Simulation summary

| compound | space group | system | measured | theory | result |
|---|---|---|---|---|---|
| orthorhombic W2Mo4RuIr | Pmmm, #47 | - | - | DFT (r2SCAN) | a-axis length 4.949 Å; b-axis length 4.949 Å; cell parameter along the c axis 5.013 Å; crystallographic density Dx 14.13 g/cm³; avg. NN distance rNN 2.544 Å |
| monoclinic CsRbH2S2 | Pm, #6 | - | - | hybrid DFT (HSE06) | a-axis length 4.791 Å; b-axis length 5.297 Å; cell parameter along the c axis 7.162 Å; crystallographic density Dx 2.647 g/cm³; avg. NN distance rNN 1.957 Å; lattice angle β of the conventional cell 100.9 ° |
| tetragonal CdAs2 | I4_122, #98 | - | a = 7.954, c = 4.678 Å (tetragonal, 300 K), density = 5.88 g/cm³ (tetragonal) | DFT (r2SCAN) | a-axis length 8.050 Å; cell parameter along the c axis 4.713 Å; crystallographic density Dx 5.704 g/cm³; avg. NN distance rNN 2.537 Å; smallest first-neighbour distance of cadmium 2.724 Å; longest Cd bond length in the first coordination shell 2.724 Å |
| orthorhombic NbPd2 | Immm, #71 | - | - | DFT (r2SCAN) | a-axis length 2.827 Å; b-axis length 3.928 Å; cell parameter along the c axis 8.415 Å; crystallographic density Dx 10.87 g/cm³; avg. NN distance rNN 2.795 Å; smallest first-neighbour distance of niobium 2.795 Å |
| trigonal Zr2Sn2PtS10 | P-3m1, #164 | under an applied pressure of 1.5 GPa | - | r2SCAN+D3(BJ) | a-axis length 3.618 Å; cell parameter along the c axis 27.85 Å; crystallographic density Dx 4.922 g/cm³; avg. NN distance rNN 2.520 Å; smallest first-neighbour distance of tin 2.553 Å; longest Sn bond length in the first coordination shell 2.554 Å |
| tetragonal Pd2CuIn | I4/mmm, #139 | - | - | DFT (r2SCAN) | a-axis length 4.095 Å; cell parameter along the c axis 7.263 Å; crystallographic density Dx 10.67 g/cm³; avg. NN distance rNN 2.737 Å |
| rhombohedral PdPbF6 | R-3m, #166 | - | - | DFT (r2SCAN) | a-axis length 7.287 Å; cell parameter along the c axis 6.985 Å; crystallographic density Dx 6.632 g/cm³; avg. NN distance rNN 2.014 Å |
| L10 MnAl | - | (110) in-plane biaxial strain of -2.4% | unstrained MnAl (τ (L1_0), P4/mmm): density = 5.2 g/cm³; unstrained MnAl (τ, tetragonally distorted CsCl type, P4/mmm): a = 2.77, c = 3.54 Å | DFT (r2SCAN) | a-axis length 2.708 Å; cell parameter along the c axis 3.565 Å; crystallographic density Dx 5.209 g/cm³; avg. NN distance rNN 2.586 Å; smallest first-neighbour distance of aluminum 2.586 Å; longest Al bond length in the first coordination shell 2.708 Å |
| NaGaGeO4 | I-4 | - | - | DFT (r2SCAN) | a-axis length 5.099 Å; cell parameter along the c axis 7.661 Å; crystallographic density Dx 3.824 g/cm³; avg. NN distance rNN 1.853 Å |
| trigonal AsSeCl | P3m1, #156 | - | - | HSE06+D3 | a-axis length 3.695 Å; cell parameter along the c axis 6.160 Å; crystallographic density Dx 4.316 g/cm³; avg. NN distance rNN 2.612 Å |
| Ta2O5 | C2/m | -2% biaxial strain in the (100) plane | unstrained Ta2O5 (phase not stated): density = 8.2 g/cm³ (printed as specific gravity) | DFT (r2SCAN) | a-axis length 8.486 Å; b-axis length 6.629 Å; cell parameter along the c axis 5.491 Å; crystallographic density Dx 6.165 g/cm³; avg. NN distance rNN 1.861 Å; smallest first-neighbour distance of tantalum 1.839 Å |
| zircon-type HfSiO4 | - | (110) in-plane biaxial strain of -1% | unstrained HfSiO4 (I41/amd): a = 6.581, c = 5.967 Å; unstrained HfSiO4 (zircon type (hafnon), I41/amd): density = 6.97 g/cm³ (synthetic) | hybrid DFT (HSE06) | a-axis length 6.597 Å; cell parameter along the c axis 5.900 Å; crystallographic density Dx 7.000 g/cm³; avg. NN distance rNN 1.701 Å; smallest first-neighbour distance of oxygen 1.617 Å; longest O bond length in the first coordination shell 1.617 Å |
| tetragonal MgCdHg2Te4 | P-42m, #111 | - | - | DFT (r2SCAN) | a-axis length 6.553 Å; cell parameter along the c axis 6.519 Å; crystallographic density Dx 6.219 g/cm³; avg. NN distance rNN 2.817 Å |
| tetragonal InGaN2 | P-4m2, #115 | under an applied pressure of 5 GPa | - | DFT (r2SCAN) | a-axis length 3.312 Å; cell parameter along the c axis 4.755 Å; crystallographic density Dx 6.766 g/cm³; avg. NN distance rNN 2.000 Å; smallest first-neighbour distance of nitrogen 1.958 Å; longest N bond length in the first coordination shell 2.126 Å |
| stannite Cu2HgSiTe4 | I-42m | +2% biaxial strain in the (110) plane | unstrained Cu2HgSiTe4 (tetragonal, I-42m): a = 6.095 Å, density = 6.5416 g/cm³ (calculated from X-ray cell) | DFT (r2SCAN) | a-axis length 6.171 Å; cell parameter along the c axis 12.08 Å; crystallographic density Dx 6.259 g/cm³; avg. NN distance rNN 2.612 Å; smallest first-neighbour distance of mercury 2.857 Å; longest Hg bond length in the first coordination shell 2.887 Å |
| 18R-ZnS | - | - | a = 3.822, c = 46.79 Å (15R, hexagonal axes); ZnS (wurtzite, P63mc): density = 4.03 g/cm³ | DFT (r2SCAN) | a-axis length 3.809 Å; cell parameter along the c axis 56.07 Å; crystallographic density Dx 4.134 g/cm³; avg. NN distance rNN 2.333 Å |
| Y2Ga2Se | R-3m | - | - | DFT (r2SCAN) | a-axis length 4.111 Å; cell parameter along the c axis 22.87 Å; crystallographic density Dx 5.898 g/cm³; avg. NN distance rNN 2.749 Å |
| rhombohedral Ga3Al4As7 | R3m, #160 | - | - | DFT (r2SCAN) | a-axis length 4.013 Å; cell parameter along the c axis 68.76 Å; crystallographic density Dx 4.372 g/cm³; avg. NN distance rNN 2.455 Å |
| trigonal Fr2KBr3 | P-3m1, #164 | - | - | DFT (r2SCAN) | a-axis length 5.033 Å; cell parameter along the c axis 12.64 Å; crystallographic density Dx 4.340 g/cm³; avg. NN distance rNN 3.543 Å; average bond length from Br to its 6 closest atoms 3.595 Å |
| cotunnite HfO2 | Pnma, #62 | - | HfO2 (phase not stated): density = 10.108 g/cm³ (X-ray diffraction) | DFT (r2SCAN) | a-axis length 5.541 Å; b-axis length 3.317 Å; cell parameter along the c axis 6.468 Å; crystallographic density Dx 11.76 g/cm³; avg. NN distance rNN 2.138 Å; average bond length from Hf to its 9 closest atoms 2.263 Å |
| tetragonal TiNbSi2As2 | P4mm, #99 | - | - | DFT (r2SCAN) | a-axis length 3.483 Å; cell parameter along the c axis 7.881 Å; crystallographic density Dx 6.025 g/cm³; avg. NN distance rNN 2.598 Å |
| LaAuS2 | P21/m | +3.6% uniaxial strain along [100] | - | DFT (PBEsol) | a-axis length 4.606 Å; b-axis length 5.544 Å; cell parameter along the c axis 9.900 Å; crystallographic density Dx 5.391 g/cm³; avg. NN distance rNN 2.580 Å; smallest first-neighbour distance of lanthanum 2.854 Å |
| Mo2CuAl9 | P312 | - | - | DFT (r2SCAN) | a-axis length 4.863 Å; cell parameter along the c axis 8.714 Å; crystallographic density Dx 4.636 g/cm³; avg. NN distance rNN 2.684 Å |
| rhombohedral CdHgSeTe | R3m, #160 | (0001) in-plane biaxial strain of +2% | - | DFT (r2SCAN) | a-axis length 4.595 Å; cell parameter along the c axis 43.31 Å; crystallographic density Dx 6.537 g/cm³; avg. NN distance rNN 2.749 Å; smallest first-neighbour distance of cadmium 2.742 Å; longest Cd bond length in the first coordination shell 2.852 Å |
| monoclinic Cd3HgSTe3 | Pm, #6 | under an applied pressure of 6 GPa | - | hybrid DFT (HSE06) | a-axis length 7.150 Å; b-axis length 4.350 Å; cell parameter along the c axis 7.544 Å; crystallographic density Dx 6.742 g/cm³; avg. NN distance rNN 2.605 Å; smallest first-neighbour distance of sulfur 2.481 Å |
| η-AuSn4 | Ccce, #68 | - | a = 6.547, b = 11.757, c = 6.496 Å (X-ray diffraction, on the paper's own axes); AuSn4 (Aea2): density = 8.931 g/cm³ (297.8 K, specific gravity of alloy at this composition) | DFT (r2SCAN) | a-axis length 6.490 Å; b-axis length 12.03 Å; cell parameter along the c axis 6.534 Å; crystallographic density Dx 8.748 g/cm³; avg. NN distance rNN 2.891 Å; smallest first-neighbour distance of tin 2.891 Å |
| HfRuNiAl | F-43m | - | - | DFT (PBEsol) | a-axis length 6.129 Å; crystallographic density Dx 10.54 g/cm³; avg. NN distance rNN 2.654 Å |
| monoclinic K2SnBr4 | C2/m, #12 | - | - | hybrid DFT (HSE06) | a-axis length 14.86 Å; b-axis length 4.359 Å; cell parameter along the c axis 9.191 Å; crystallographic density Dx 3.363 g/cm³; avg. NN distance rNN 3.093 Å; lattice angle β of the conventional cell 121.1 ° |
| rhombohedral Rb2KAu3Bi2 | R-3m, #166 | under an applied pressure of 1 GPa | - | DFT (PBEsol) | a-axis length 6.230 Å; cell parameter along the c axis 21.95 Å; crystallographic density Dx 8.228 g/cm³; avg. NN distance rNN 3.073 Å; smallest first-neighbour distance of potassium 3.925 Å; longest K bond length in the first coordination shell 4.086 Å |
| orthorhombic W5Ag | Cmmm, #65 | (001) in-plane biaxial strain of +2% | - | DFT (r2SCAN) | a-axis length 4.643 Å; b-axis length 9.516 Å; cell parameter along the c axis 4.487 Å; crystallographic density Dx 17.20 g/cm³; avg. NN distance rNN 2.714 Å; smallest first-neighbour distance of tungsten 2.679 Å |
| tetragonal IrCu8 | I4/mmm, #139 | -0.75% uniaxial strain parallel to [110] | - | DFT (r2SCAN) | a-axis length 7.614 Å; cell parameter along the c axis 3.666 Å; crystallographic density Dx 10.95 g/cm³; avg. NN distance rNN 2.511 Å; smallest first-neighbour distance of iridium 2.561 Å; longest Ir bond length in the first coordination shell 2.591 Å |
| rhombohedral Ti2GaN | R-3m, #166 | under an applied pressure of 10 GPa | Ti2GaN (hexagonal, P63/mmc) at ambient pressure: density = 5.73 g/cm³ (calculated from lattice parameters) | DFT (r2SCAN) | a-axis length 2.939 Å; cell parameter along the c axis 19.66 Å; crystallographic density Dx 6.078 g/cm³; avg. NN distance rNN 2.219 Å; smallest first-neighbour distance of gallium 2.717 Å; longest Ga bond length in the first coordination shell 2.939 Å |